L12 Cu3Au / r²SCAN+rVV10 / formation energy: -0.04 eV per atom; vs measured: formation enthalpy = -0.074 eV/atom (320 K)
monoclinic CuF2 / vdW-DF2 / lattice constant a: 3.467 Å / lattice constant b: 4.674 Å / lattice constant c: 5.445 Å / cell angle β: 120.10 degrees; vs measured: a = 3.302, b = 4.56, c = 5.352 Å (295 K, powder X-ray diffraction, on the paper's own axes)
NaCl-type LaS / revPBE+D3 / TO phonon at Γ: 273 cm⁻¹
full-Heusler Ni2HfSn (Fm-3m) / PBE0 / formation energy: -0.57 eV per atom
BGO (Bi4Ge3O12) / r²SCAN0 / bulk modulus: 58 GPa
rocksalt NaBr / r2SCAN meta-GGA / lattice constant a: 5.950 Å; vs measured: a = 5.95 Å (rock salt, X-ray diffraction)
fluorite CdF2 (Fm-3m, cubic) / optB88-vdW / formation energy: -2.35 eV per atom; vs measured: formation enthalpy = -700.4 kJ/mol (298 K, fluorine bomb calorimetry)
NdFeO3 (Pnma) / rev-vdW-DF2 (remark: in its own antiferromagnetic order; 4f moments left out) / magnetic moment: 0.00 μB per atom
hexagonal YAlO3, on the r2SCAN structure / G0W0 and the Bethe-Salpeter equation, for the lowest exciton, which may be dark or indirect (remark: estimated for the indirect exciton, with the direct one at 6.13 eV) / calculated optical gap: 5.74 eV
baryte (BaSO4) / rVV10 / formation energy: -2.35 eV per atom; vs measured: formation enthalpy = -1470 kJ/mol
CsCl-type NiGa / r²SCAN0 / lattice constant a: 2.858 Å; vs measured: a = 2.879 Å (β, CsCl type)
zincblende HgSe / r²SCAN+D4 (remark: without LO-TO splitting) / highest zone-center phonon: 119 cm⁻¹; vs measured: highest zone-centre phonon = 132 cm⁻¹ (far-infrared reflectivity)